Sc6Te2S in C2/m; r2SCAN (remark: metallic, and in good metals electrons carry most of the heat); κ_el at 300 K from the Wiedemann–Franz relation: 8.5 W/mK; bulk modulus divided by modulus of rigidity: 1.71; longitudinal elastic wave velocity (v_l): 5.44 km/s; transverse wave speed c_T: 3.12 km/s; average sound velocity: 3.46 km/s; Debye temperature (Θ_D): 367 K; amorphous limit of the lattice thermal conductivity: 0.83 W/mK
Sc2IrIn in P4/mmm; r2SCAN (remark: metallic, and in good metals electrons carry most of the heat); κ_el at 300 K from the Wiedemann–Franz relation: 26 W/mK; bulk modulus divided by modulus of rigidity: 1.87; longitudinal elastic wave velocity (v_l): 4.51 km/s; transverse wave speed c_T: 2.52 km/s; average sound velocity: 2.81 km/s; Debye temperature (Θ_D): 310 K; amorphous limit of the lattice thermal conductivity: 0.73 W/mK
SrIrGa6 in P4/mmm; r2SCAN (remark: metallic, and in good metals electrons carry most of the heat); κ_el at 300 K from the Wiedemann–Franz relation: 32 W/mK; bulk modulus divided by modulus of rigidity: 2.31; longitudinal elastic wave velocity (v_l): 4.12 km/s; transverse wave speed c_T: 2.16 km/s; average sound velocity: 2.41 km/s; Debye temperature (Θ_D): 268 K; amorphous limit of the lattice thermal conductivity: 0.65 W/mK
Ba2CuAu in Pmc21; r2SCAN (remark: metallic, and in good metals electrons carry most of the heat); κ_el at 300 K from the Wiedemann–Franz relation: 11 W/mK; bulk modulus divided by modulus of rigidity: 2.15; longitudinal elastic wave velocity (v_l): 2.50 km/s; transverse wave speed c_T: 1.34 km/s; average sound velocity: 1.50 km/s; Debye temperature (Θ_D): 139 K; amorphous limit of the lattice thermal conductivity: 0.28 W/mK
Hf6Al2N in Fm-3m; r2SCAN (remark: metallic, and in good metals electrons carry most of the heat); κ_el at 300 K from the Wiedemann–Franz relation: 3.2 W/mK; bulk modulus divided by modulus of rigidity: 2.79; longitudinal elastic wave velocity (v_l): 4.24 km/s; transverse wave speed c_T: 2.09 km/s; average sound velocity: 2.34 km/s; Debye temperature (Θ_D): 263 K; amorphous limit of the lattice thermal conductivity: 0.67 W/mK
Cu4Zn3Ga2 in R-3m; r2SCAN (remark: metallic, and in good metals electrons carry most of the heat); κ_el at 300 K from the Wiedemann–Franz relation: 100 W/mK; bulk modulus divided by modulus of rigidity: 3.19; longitudinal elastic wave velocity (v_l): 4.48 km/s; transverse wave speed c_T: 2.11 km/s; average sound velocity: 2.37 km/s; Debye temperature (Θ_D): 296 K; amorphous limit of the lattice thermal conductivity: 0.85 W/mK
Ca2Pt2Cd in Immm; r2SCAN (remark: metallic, and in good metals electrons carry most of the heat); κ_el at 300 K from the Wiedemann–Franz relation: 68 W/mK; bulk modulus divided by modulus of rigidity: 2.59; longitudinal elastic wave velocity (v_l): 3.75 km/s; transverse wave speed c_T: 1.89 km/s; average sound velocity: 2.12 km/s; Debye temperature (Θ_D): 225 K; amorphous limit of the lattice thermal conductivity: 0.53 W/mK
Ni4AuGa3 in P4/mmm; r2SCAN (remark: metallic, and in good metals electrons carry most of the heat); PBEsol Wiedemann-Franz electronic thermal conductivity κ_el at 300 K: 44 W/mK; bulk modulus divided by modulus of rigidity: 4.02; longitudinal elastic wave velocity (v_l): 4.71 km/s; transverse wave speed c_T: 2.04 km/s; average sound velocity: 2.30 km/s; Debye temperature (Θ_D): 296 K; amorphous limit of the lattice thermal conductivity: 0.91 W/mK
LuNi2Ge2 in I4/mmm; r2SCAN (remark: metallic, and in good metals electrons carry most of the heat); κ_el at 300 K from the Wiedemann–Franz relation: 32 W/mK; bulk modulus divided by modulus of rigidity: 2.66; longitudinal elastic wave velocity (v_l): 4.63 km/s; transverse wave speed c_T: 2.32 km/s; average sound velocity: 2.60 km/s; Debye temperature (Θ_D): 311 K; amorphous limit of the lattice thermal conductivity: 0.83 W/mK
Zr4CON2 in P2/m; r2SCAN (remark: metallic, and in good metals electrons carry most of the heat); κ_el at 300 K from the Wiedemann–Franz relation: 35 W/mK; bulk modulus divided by modulus of rigidity: 1.68; longitudinal elastic wave velocity (v_l): 7.74 km/s; transverse wave speed c_T: 4.46 km/s; average sound velocity: 4.96 km/s; Debye temperature (Θ_D): 638 K; amorphous limit of the lattice thermal conductivity: 1.7 W/mK
ScMgPt in Cmcm; r2SCAN (remark: metallic, and in good metals electrons carry most of the heat); κ_el at 300 K from the Wiedemann–Franz relation: 34 W/mK; bulk modulus divided by modulus of rigidity: 2.55; longitudinal elastic wave velocity (v_l): 4.52 km/s; transverse wave speed c_T: 2.29 km/s; average sound velocity: 2.57 km/s; Debye temperature (Θ_D): 289 K; amorphous limit of the lattice thermal conductivity: 0.72 W/mK
WRu3 in P-6m2; r2SCAN (remark: metallic, and in good metals electrons carry most of the heat); κ_el at 300 K from the Wiedemann–Franz relation: 40 W/mK; bulk modulus divided by modulus of rigidity: 2.27; longitudinal elastic wave velocity (v_l): 6.03 km/s; transverse wave speed c_T: 3.18 km/s; average sound velocity: 3.55 km/s; Debye temperature (Θ_D): 437 K; amorphous limit of the lattice thermal conductivity: 1.2 W/mK
Ti4CO in I41md; r2SCAN (remark: metallic, and in good metals electrons carry most of the heat); κ_el at 300 K from the Wiedemann–Franz relation: 20 W/mK; bulk modulus divided by modulus of rigidity: 1.84; longitudinal elastic wave velocity (v_l): 8.37 km/s; transverse wave speed c_T: 4.70 km/s; average sound velocity: 5.23 km/s; Debye temperature (Θ_D): 669 K; amorphous limit of the lattice thermal conductivity: 1.8 W/mK
Ca2YZn in P4mm; r2SCAN (remark: metallic, and in good metals electrons carry most of the heat); κ_el at 300 K from the Wiedemann–Franz relation: 14 W/mK; bulk modulus divided by modulus of rigidity: 1.43; longitudinal elastic wave velocity (v_l): 4.31 km/s; transverse wave speed c_T: 2.59 km/s; average sound velocity: 2.87 km/s; Debye temperature (Θ_D): 270 K; amorphous limit of the lattice thermal conductivity: 0.53 W/mK
CaIrZn in Imma; r2SCAN (remark: metallic, and in good metals electrons carry most of the heat); κ_el at 300 K from the Wiedemann–Franz relation: 9.4 W/mK; bulk modulus divided by modulus of rigidity: 2.52; longitudinal elastic wave velocity (v_l): 4.31 km/s; transverse wave speed c_T: 2.20 km/s; average sound velocity: 2.46 km/s; Debye temperature (Θ_D): 280 K; amorphous limit of the lattice thermal conductivity: 0.71 W/mK
ordered Ta0.5Nb0.5Pd2 in Pmmm; r2SCAN (remark: metallic, and in good metals electrons carry most of the heat); κ_el at 300 K from the Wiedemann–Franz relation: 48 W/mK; bulk modulus divided by modulus of rigidity: 2.77; longitudinal elastic wave velocity (v_l): 5.08 km/s; transverse wave speed c_T: 2.51 km/s; average sound velocity: 2.82 km/s; Debye temperature (Θ_D): 336 K; amorphous limit of the lattice thermal conductivity: 0.90 W/mK
YPd5Te in P4/mmm; r2SCAN (remark: metallic, and in good metals electrons carry most of the heat); κ_el at 300 K from the Wiedemann–Franz relation: 20 W/mK; bulk modulus divided by modulus of rigidity: 3.64; longitudinal elastic wave velocity (v_l): 4.24 km/s; transverse wave speed c_T: 1.90 km/s; average sound velocity: 2.15 km/s; Debye temperature (Θ_D): 242 K; amorphous limit of the lattice thermal conductivity: 0.64 W/mK
Sc3Ir2PdSn3 in P-62m; r2SCAN (remark: metallic, and in good metals electrons carry most of the heat); κ_el at 300 K from the Wiedemann–Franz relation: 15 W/mK; bulk modulus divided by modulus of rigidity: 2.04; longitudinal elastic wave velocity (v_l): 4.80 km/s; transverse wave speed c_T: 2.61 km/s; average sound velocity: 2.91 km/s; Debye temperature (Θ_D): 327 K; amorphous limit of the lattice thermal conductivity: 0.79 W/mK
orthorhombic Mo2NiB2; r2SCAN (remark: metallic, and in good metals electrons carry most of the heat); κ_el at 300 K from the Wiedemann–Franz relation: 31 W/mK; bulk modulus divided by modulus of rigidity: 1.61; longitudinal elastic wave velocity (v_l): 8.07 km/s; transverse wave speed c_T: 4.70 km/s; average sound velocity: 5.21 km/s; Debye temperature (Θ_D): 715 K; amorphous limit of the lattice thermal conductivity: 2.1 W/mK
CuAu4 in I4/mmm; r2SCAN (remark: metallic, and in good metals electrons carry most of the heat); κ_el at 300 K from the Wiedemann–Franz relation: 220 W/mK; bulk modulus divided by modulus of rigidity: 7.64; longitudinal elastic wave velocity (v_l): 3.24 km/s; transverse wave speed c_T: 1.08 km/s; average sound velocity: 1.23 km/s; Debye temperature (Θ_D): 145 K; amorphous limit of the lattice thermal conductivity: 0.47 W/mK
CaLa2Zn in P4/mmm; r2SCAN (remark: metallic, and in good metals electrons carry most of the heat); PBEsol Wiedemann-Franz electronic thermal conductivity κ_el at 300 K: 9.8 W/mK; bulk modulus divided by modulus of rigidity: 1.55; longitudinal elastic wave velocity (v_l): 3.12 km/s; transverse wave speed c_T: 1.84 km/s; average sound velocity: 2.04 km/s; Debye temperature (Θ_D): 188 K; amorphous limit of the lattice thermal conductivity: 0.36 W/mK
ordered Ta0.5Nb0.5 in P21/m; r2SCAN (remark: metallic, and in good metals electrons carry most of the heat); κ_el at 300 K from the Wiedemann–Franz relation: 32 W/mK; bulk modulus divided by modulus of rigidity: 3.91; longitudinal elastic wave velocity (v_l): 4.48 km/s; transverse wave speed c_T: 1.96 km/s; average sound velocity: 2.21 km/s; Debye temperature (Θ_D): 251 K; amorphous limit of the lattice thermal conductivity: 0.68 W/mK; vs experiment: Ta0.5Nb0.5 (alloy, Im-3m): Debye temperature 260 K (calorimetric, low-temperature specific heat)
Ag3Sb in Pmm2; r2SCAN (remark: metallic, and in good metals electrons carry most of the heat); κ_e at 300 K (Wiedemann–Franz, PBEsol+SOC): 40 W/mK; bulk modulus divided by modulus of rigidity: 4.98; longitudinal elastic wave velocity (v_l): 3.31 km/s; transverse wave speed c_T: 1.32 km/s; average sound velocity: 1.49 km/s; Debye temperature (Θ_D): 164 K; amorphous limit of the lattice thermal conductivity: 0.45 W/mK
Y2ScAl6 in P6/mmm; r2SCAN (remark: metallic, and in good metals electrons carry most of the heat); PBEsol Wiedemann-Franz electronic thermal conductivity κ_el at 300 K: 40 W/mK; bulk modulus divided by modulus of rigidity: 1.20; longitudinal elastic wave velocity (v_l): 6.96 km/s; transverse wave speed c_T: 4.37 km/s; average sound velocity: 4.81 km/s; Debye temperature (Θ_D): 527 K; amorphous limit of the lattice thermal conductivity: 1.2 W/mK